Calculated properties

Al2BP3 (space group C222_1), ordered variant in C2221 by GGA-PBEsol -> calculated density 2.564 g/cm³, average distance from each atom to its closest neighbor 2.122 Å, a 5.231 Å, lattice parameter b 15.24 Å, cell length c 5.123 Å
ordered Sn0.25Si0.75 (space group R-3m) by GGA-PBE -> calculated density 3.513 g/cm³, average distance from each atom to its closest neighbor 2.430 Å, a 4.070 Å, cell length c 40.12 Å, average nearest-neighbor distance at the 4-coordinate Sn site 2.567 Å
Ba3MgSi8 (space group Cmmm) by GGA-PBEsol -> calculated density 3.909 g/cm³, average distance from each atom to its closest neighbor 2.658 Å, a 8.439 Å, lattice parameter b 9.818 Å, cell length c 6.779 Å, average nearest-neighbor distance at the 12-coordinate Mg site 3.361 Å
Mg2Pt (space group P6222) by GGA-PBEsol -> calculated density 7.246 g/cm³, average distance from each atom to its closest neighbor 2.720 Å, a 5.409 Å, cell length c 13.23 Å, average nearest-neighbor distance at the 10-coordinate Pt site 2.731 Å
Cs2S3 (space group Cmc21) by GGA-PBEsol -> calculated density 3.630 g/cm³, average distance from each atom to its closest neighbor 2.603 Å, a 7.570 Å, lattice parameter b 10.99 Å, cell length c 7.961 Å, mean distance between the S site and its first-shell neighbors 2.083 Å; vs expt.: density 3.47 g/cm³, a = 7.712, b = 10.939, c = 8.111 Å (diffraction, on the paper's own axes)
NaCl-type thallium bromide by GGA-PBEsol -> calculated density 6.699 g/cm³, average distance from each atom to its closest neighbor 3.278 Å, a 6.557 Å, average nearest-neighbor distance at the 6-coordinate Br site 3.278 Å; vs expt.: TlBr (Fm-3m): a = 6.56 Å (film); TlBr (Pm-3m): density 7.5 g/cm³ (298 K)
antiperovskite CInLa3 by GGA-PBEsol -> calculated density 6.547 g/cm³, average distance from each atom to its closest neighbor 2.797 Å, a 5.166 Å, average nearest-neighbor distance at the 2-coordinate La site 2.583 Å; vs expt.: a = 5.2 Å (powder X-ray diffraction)
AsBiFe2O6 (space group R3), magnetic moments reversed on every other (10-11) plane by GGA-PBEsol -> calculated density 6.697 g/cm³, average distance from each atom to its closest neighbor 1.923 Å